1. GaRhLi2 (space group F-43m): PET-OMAD-S (machine-learned potential) cell volume per atom 13 Å³/atom [expt.: volume 13.72 Å³/atom (diffraction)]